Simulation summary

When Mg2HgZnS4 [I-42m] is calculated with WC, the Θ_D (elastic) is 258.8 K.
When Tl substituting for Al (next to 5 Al) in BaRhAl6 [P4/mmm] (1 in 24) is calculated with BLYP, the density of states within about 0.4 eV of the Fermi energy is 0.378 states/eV per atom.
When Co substituting for Cu in Hf2CuGa [Fm-3m] (25% Co) is calculated with DFT-r2SCAN (remark: doubtful: the run may have ended in a false, metastable or unconverged electronic or spin state), the density of states within about 0.4 eV of the Fermi energy is 0.566 states/eV per atom.
We ran DFT-HSE06 on a zirconium dopant on a tantalum site (ZrTa) in TaNbW2 [F-43m] (25% Zr doping) and found that its density of states within about 0.4 eV of the Fermi energy is 0.700 states/eV per atom.
When the neutral nickel vacancy (VNi) in NiPS [Pca2_1] (24 atoms per supercell, pure elements as reference) is calculated with rSCAN (remark: doubtful: it includes the strain energy of another functional's geometry), the formation energy is 2.34 eV.
We ran r2SCAN-L on the (001) surface of NaCrF6 [Fm-3m] (d_slab = 8.1 Å) (remark: doubtful: it includes the strain energy of another functional's geometry) and found that its surface energy γ is 0.06 J m-2.
When a neutral silicon-on-tin antisite defect (SiSn) (site 1 of 2) in SnSi5 [P3m1] (36-site supercell) is calculated with OFR2, the density of states within about 0.4 eV of the Fermi energy is 0.082 states/eV per atom.
We ran DFT-r2SCAN on the (010) surface of MgCd2STe2 [Cm] (8.8 Å film) and found that its IP is 5.99 eV.
When the neutral selenium vacancy (VSe) (next to 6 In) in In5Ga2Te5Se2 [P1] (42-site supercell) is calculated with HSEsol, the density of states within about 0.4 eV of the Fermi energy is 0.325 states/eV per atom.
When N substituting for O (site 3 of 6) in CsAuI4O12 [C2] (2.78% N) is calculated with r2SCAN+D3(BJ), the net μ_spin per cell is 1 μB and the largest local magnetic moment (spin contribution) is 0.714 μB.
When the (11-20) surface of CaLaRh4In2 [P-6m2] (d_slab = 4.5 Å) is calculated with optB88-vdW, the density of states within about 0.2 eV of the Fermi energy is 0.837 states/eV per atom.
We ran DFT-PBEsol on the neutral yttrium vacancy (VY) in YSc3Ni4 [R-3m] (32-site supercell) and found that its density of states within about 0.4 eV of the Fermi energy is 0.679 states/eV per atom.
We ran DFT-r2SCAN on RhNiPt3 [Cm] and found that its net magnetization is 0.58 μB per atom.
We ran DFT-HSE06 on As substituting for Ge in V7Ge [Pm-3] (1 in 4) and found that its ΔE_sub is -0.71 eV.
We ran SG4 on AgCu2Al4 [R-3m] and found that its density of states within about 0.2 eV of the Fermi energy is 0.286 states/eV per atom.
We ran DFT-HSE06 on the (010) surface of lanthanum orthoniobate [P2/c] (d_slab = 17.0 Å) and found that its mean nearest-neighbour (NN) spacing is 1.957 Å, its vertical distance between the film's topmost and bottommost nuclei is 16.20 Å and its shortest interatomic contact is 1.808 Å.
When the (110) surface of full-Heusler TiMn2Ge [Fm-3m] (4.1 Å film) is calculated with DFT-r2SCAN (remark: doubtful), the E_vac − E_F is 4.03 eV.
When an arsenic dopant on a sulfur site (AsS) (site 3 of 3) in TaMo3S6Se2 [P-6m2] (1/18 substitution) is calculated with r2SCAN+D3(BJ), the cell length a is 3.249 Å, the unit cell dimension c is 24.79 Å, the mean dopant–neighbour distance over the 3 closest atoms is 2.536 Å and the change in average atomic volume is -0.008 %.
We ran DFT-r2SCAN on the (11-20) surface of SrAg2Zn [R-3m] (d_slab = 6.8 Å) and found that its mean nearest-neighbour (NN) spacing is 2.810 Å, its vertical distance between the film's topmost and bottommost nuclei is 4.504 Å and its shortest interatomic contact is 2.650 Å.
When a lithium dopant on a copper site (LiCu) (6-fold site) in Ni3Cu3S8 [R-3m] (1/6 substitution) is calculated with WC, the density of states within about 0.4 eV of the Fermi energy is 0.642 states/eV per atom.
We ran HISS on a gallium dopant on a cadmium site (GaCd) in MgCdZn4S6 [R3] (1/4 substitution) (remark: doubtful: the cell isn't fully relaxed) and found that its theoretical largest energy gap near the Fermi level is 2.862 eV, its theoretical HOMO-LUMO energy gap ΔE_HL is 0.645 eV, its net μ_spin per cell is 1 μB and its largest local magnetic moment (spin contribution) is 0.285 μB.
When Rb2Cd2OSe2 [C2/m] is calculated with MS0, the CBM effective mass is 0.24 mₑ.
We ran DFT-HSE06 on Au3Sb2 [Ibam] and found that its density of states within about 0.2 eV of the Fermi energy is 0.340 states/eV per atom.
We ran HISS+SOC on a sheet of AlSiTe [R-3m] (1 layer) and found that its CBM effective mass is 0.51 mₑ.
When Sc4Ru3Ga [R-3m] is calculated with SevenNet-l3i5 (machine-learned potential), the softest optical mode frequency at q = 0 (negative if unstable) is 53.85 cm-1.
We ran DFT-r2SCAN on the (001) surface of Ir2Rh [I4_1/amd] (d_slab = 22.9 Å) and found that its mean nearest-neighbour (NN) spacing is 2.671 Å, its vertical distance between the film's topmost and bottommost nuclei is 20.92 Å and its shortest interatomic contact is 2.617 Å.
When Mn8GaGe3 [Amm2] is calculated with DFT-HSE06, the net magnetization is 2.67 μB per atom.
We ran DFT-HSE06 on sodium sulfhydrate [Pmc2_1] and found that its theoretical E_g is 4.23 eV.
We ran DFT-PBEsol on a platinum dopant on an iron site (PtFe) in Ta4FeP [P4/mcc] (1/4 substitution) and found that its density of states within about 0.4 eV of the Fermi energy is 0.821 states/eV per atom.
When a sheet of Pt4S5Te3 [Pm] (thickness of 2 layers) is calculated with r2SCAN+D3(BJ), the mean nearest-neighbour (NN) spacing is 2.462 Å, the vertical height h between the lowest and highest atoms is 18.92 Å and the average interlayer distance d is 10.63 Å.
We ran DFT-HSE06 on cadmium(II) telluride [Pnma] and found that its atomic volume is 36.4 Å³/atom. In the lab, CdTe (F-43m) shows a volume of 34.01 Å³/atom (diffraction).
When the (10-10) surface of La3BiSe2 [P-3m1] (d_slab = 15.2 Å) is calculated with DFT-PBEsol, the theoretical E_g is 0.00 eV.